Calculated properties

Crystal, Symmetry, Case, Theory, Remark, Result, expt.
HfTaGe₄, C2/m, -, DFT-r2SCAN, -, volume 17.0 Å³ per atom, -
ordered Zn₀.₅Cd₀.₅Cu₂O₃, Pmm2, -, rMS-RPBEl, -, energy of formation -0.57 eV per atom, -
Na₃BiS₄, I4̄2m, -, PET-OMAD-S (machine-learned potential), -, volume 29.5 Å³ per atom, -
NbMo₇, Cmmm, -, DFT-HSE06, -, energy of formation -0.05 eV per atom, -
ordered Ga₀.₂₅Al₀.₇₅P₀.₇₅Sb₀.₂₅, Cm, -, PET-OMat-S (machine-learned potential), -, lowest optical phonon at the zone centre (negative if imaginary) 59.41 cm⁻¹, -
ZrZn, Pnma, -, DFT-r2SCAN, -, volume 18.6 Å³ per atom, ZrZn (Pm-3m): volume = 18.56 Å³/atom (diffraction)
Sc₂MnAuC, P4/mmm, at p = 2 GPa, optPBE-vdW, not the ground state, density of states within about 0.2 eV of the Fermi level 0.856 states/eV per atom; spin polarisation near the Fermi level -50.76 %; largest spin moment on one atom 1.939 μB, -
FrYS₂, P6₃/mmc, -, SCAN+rVV10, -, energy of formation -2.17 eV per atom, -
Ta₅NbCd₃Ag, Amm2, -, PET-MAD-S 1.6 (machine-learned potential), -, bulk modulus 131 GPa, -
C6Br4O6Ru2, C2/m, at 0.5 GPa, rVV10, without LO-TO splitting, top optical phonon 2086 cm⁻¹, -
Ag₂GaScS₄, I4̄, -, PET-OMAD-S (machine-learned potential), -, lowest optical phonon at the zone centre (negative if imaginary) 39.97 cm⁻¹, -
MgCd2Se3, P3m1, -, r2SCAN+D3(BJ)-ATM, -, volume 27.6 Å³ per atom, -
ordered GaSe₀.₇₅S₁.₂₅, P1, (001) in-plane biaxial strain of -1.2%, DFT-HSE06, -, calculated band gap 1.92 eV, -
Ga₂AlPAs₂, Cm, -, r2SCANh, -, calculated smallest direct gap 2.329 eV, -
CsAg₂I₃, Immm, -, WC, -, energy of formation -0.89 eV per atom, -
LaAgCdSb2, P3m1, -, SevenNet-0 (machine-learned potential), without LO-TO splitting, top optical phonon 134 cm⁻¹, -
Rh₂InSn, P4/mmm, -, PBEsol+DMFT, -, largest lasting moment of a d shell in the paramagnet 0.064 μB; largest instantaneous moment of a d shell 1.138 μB; mass enhancement of the quasiparticles 1.097, -
3R-molybdenum diselenide, R3m, under uniaxial strain of +1.5% in the [11̄00] direction, PET-MAD-S 1.6+D3(BJ) (machine-learned potential), -, volume 20.8 Å³ per atom, -
ordered Mg₀.₅Cd₀.₅Se₀.₇₅S₀.₂₅, Pmm2, -, r2SCAN0, doubtful: it includes the strain energy of another functional's geometry, energy of mixing from MgCdS2 and MgCdSe2 in the Pmmn structure 5.947 meV/atom, -
ordered Ga₀.₈Al₀.₂P₀.₈As₀.₂, Imm2, (010) in-plane biaxial strain of -1.6%, MACE-MPA-0 (machine-learned potential), -, volume 20.9 Å³ per atom, -
YZn₅Sb, P4/mmm, -, SevenNet-0 (machine-learned potential), -, elastic constant C44 3.65 GPa; Poisson's ratio (Hill average) 0.417; longitudinal speed of sound in a polycrystal 3.308 km/s; transverse speed of sound in a polycrystal 1.245 km/s; elastic Debye temperature 153.3 K, -
RhPt₂Zn, C2/m, -, vdW-DF2, -, volume 16.2 Å³ per atom, -
Ti₂NbPd, Fm3̄m, -, AM05, -, energy of formation -0.29 eV per atom, -
ZnHfN2, P3m1, +3% uniaxial strain along [0001], rev-vdW-DF2, -, volume 12.3 Å³ per atom, -